Calculated properties

Calculations on an isolated sheet of zirconium chloronitride (ZrNCl) with LDA (VWN) yield a theoretical band gap of 1.77 eV.
With PBE, we obtain for tetragonal CSiO4 (I-4) a theoretical band gap of 6.88 eV.
With r2SCAN, we obtain for PbSiC2 (P3m1) a theoretical band gap of 0.87 eV.
With PBE, we obtain for orthorhombic WHfO4 (Cmmm) (ε_[001] = -1%, uniaxial) a theoretical band gap of 0.00 eV.
Calculations on rhombohedral NbTaAg2O6 (R3) with HSE06@PBE yield a theoretical band gap of 3.64 eV.
With PBEsol, we obtain for CuGaSTe (Amm2) a theoretical band gap of 0.00 eV.
With PBEsol, we obtain for CdCl2-type nickel dichloride (under an applied pressure of 4.5 GPa) a theoretical band gap of 0.68 eV. As measured, NiCl2 (R-3m) at ambient pressure has a band gap of 4.7 eV.
Calculations on AlScO3 (P3m1) (at 4.5 GPa) with B3LYP yield a theoretical band gap of 6.06 eV.
With HSE06, we obtain for monoclinic ordered Sc0.5Al0.5N (Cm) a theoretical band gap of 4.20 eV.
Calculations on monoclinic InPtRuSb (Cm) with PBEsol yield a theoretical band gap of 0.00 eV.
With GW (G0W0 from PBE), we obtain for LaScO3 (P3m1) a theoretical band gap of 5.37 eV. As measured, LaScO3 (Pnma) has a band gap of 6.0 eV (onset of optical conductivity).
With r²SCAN+rVV10, we obtain for ZrTe2 (P-3m1) (at 3 GPa) a theoretical band gap of 0.00 eV.
Calculations on Sn2S3Se (P3m1) (on the lattice of W2S3Se) with rev-vdW-DF2 yield a theoretical band gap of 0.00 eV.
With LDA, we obtain for cubic sodium monoxide (Na2O) (Pn-3m) (with the lattice vectors of Ag2O) a theoretical band gap of 0.75 eV.
Calculations on monoclinic AlGa6As6Sb (Cm) ((001) plane strained biaxially by +0.8%) with HSE06@PBE yield a theoretical band gap of 0.96 eV.
Calculations on trigonal LaLi3PSb (P3m1) (with the lattice vectors of Li3LaPAs) with GW (G0W0 from PBE) yield a theoretical band gap of 0.27 eV.
With PBEsol, we obtain for orthorhombic HgZnMg2STe3 (Pmm2) ((001) plane strained biaxially by -1%) a theoretical band gap of 0.49 eV.
With PBE, we obtain for trigonal Ga2BAs3 (P3m1) ((0001) plane strained biaxially by +2%) a theoretical band gap of 0.00 eV.
With HSE06@PBE, we obtain for GeSiO4 (Cmmm) a theoretical band gap of 4.63 eV.
With GW (G0W0 from PBE), we obtain for orthorhombic ordered Sn0.5Ge0.5O2 (Cmmm) (+1.8% shear, axes [001] and [010]) a theoretical band gap of 2.64 eV.
With GW (G0W0 from PBE), we obtain for ZnSiN2 (R3m) a theoretical band gap of 1.81 eV.
Calculations on orthorhombic Cd3F2Br2Cl2 (Fmmm) (ε_[001] = -0.5%, uniaxial) with HSE06@PBE yield a theoretical band gap of 3.32 eV.
With mBJ, we obtain for cubic CsPbF3 (Pm-3m) (-0.5% uniaxial strain along [111]) a theoretical band gap of 3.53 eV.
With PBEsol, we obtain for C15 ZrMo2 (Fd-3m) a theoretical band gap of 0.00 eV. In the lab, ZrMo2 (Fd-3m) shows a band gap of 0 eV (Laves, a metal, no gap).
Calculations on tetragonal ordered Ga0.5Al0.5As (P-4m2) ((001) plane strained biaxially by -3%) with GW (G0W0 from PBE) yield a theoretical band gap of 1.57 eV.
With PBE, we obtain for orthorhombic Re3B (Cmcm) (under an applied pressure of 6 GPa) a theoretical band gap of 0.00 eV. When Re3B (Cmcm) at ambient pressure is measured, the band gap is 0 eV (a metal, no gap).
Calculations on cubic perovskite lead metastannate (under an applied pressure of 8 GPa) with PBE yield a theoretical band gap of 1.65 eV. As measured, PbSnO3 (Fd-3m) at ambient pressure has a band gap of 2.8 eV (powder, UV-vis diffuse reflectance).
With HSE06+D3(BJ), we obtain for tetragonal SnHfO4 (P-4m2) a theoretical band gap of 3.36 eV.
With PBE+rVV10L, we obtain for hexagonal MoTiSe4 (P-6m2) (+2% [0001] uniaxial strain, lateral dimensions fixed) a theoretical band gap of 0.00 eV.
With PBE, we obtain for rhombohedral In2AlScO6 (R3) (-4.5% [0001] uniaxial strain, lateral dimensions fixed) a theoretical band gap of 2.45 eV.
Calculations on rhombohedral SnCd2SiO6 (R3) (-3.6% biaxial (10-10) strain at constant perpendicular cell length) with HSE06@PBE yield a theoretical band gap of 3.72 eV.
With PBE, we obtain for Sr6SiGeO2 (Imm2) a theoretical band gap of 0.21 eV.